First-principles data

rev-vdW-DF2 predicts that CrPI (space group No. 187) (fixed MoPI cell) has an average nearest-neighbor distance ⟨d_NN⟩ of 2.533 angstrom and an average distance from the Cr site to its 6 nearest neighbors of 2.606 angstrom.
r²SCAN+D3(BJ)-ATM predicts that Y2CdS4 thiospinel has a harmonic mean of the directional hole effective masses of 0.564 m_0.
hybrid DFT (HSE06) predicts that 2H-WSe2 (space group P63/mmc) (at 6 GPa) has a calculated VBM–CBM gap of 1.00 eV. Experimentally, WSe2 (2H, P63/mmc) at ambient pressure has a band gap of 1.2 eV.
PBE+D3(BJ) gives ordered In0.75Ga0.25Se (space group No. 156) (uniaxial strain ∥ [11-20]: -2%) a cell volume per atom of 27.7 Å^3/atom.
vdW-DF2 predicts that Al2ScN3 (space group No. 156) (uniaxial strain ∥ [1-100]: +3%) has a harmonic mean of the directional hole effective masses of 2.721 m_0.
DFT (r2SCAN) predicts that ordered Si0.25Ge0.75O2 (space group No. 5) (uniaxial strain ∥ [100]: +2%) has a harmonic mean of the directional hole effective masses of 2.767 m_0, a strain-induced change in total energy of 0.717 meV per atom and a uniaxial normal stress (compression negative) of 0.808 GPa.
vdW-DF gives Fe2OS (space group R-3m) (remark: not the ground state) a formation enthalpy of -0.68 eV per atom.
PET-OMat-S (machine-learned potential) predicts that TiAlN2 (space group P4/mmm) has a bulk modulus B_0 of 222 GPa.
rev-vdW-DF2 gives PbSnSSe (space group No. 187) a cell volume per atom of 35.7 Å^3/atom.
MACE-MPA-0 (machine-learned potential) predicts that mercuric oxide (space group No. 186) has a cell volume per atom of 18.7 Å^3/atom. In experiments on HgO (Imm2), the volume is 16.13 Å³/atom (diffraction).
DFT (r2SCAN) gives α-titanium a lowest zone-centre optic mode frequency (negative when imaginary) of 147.6 cm-1.
MACE-MPA-0 (machine-learned potential) gives Fe3Co4Ni2Si3 (space group No. 164) (remark: without LO-TO splitting) a highest optical phonon frequency at Γ of 288 cm-1.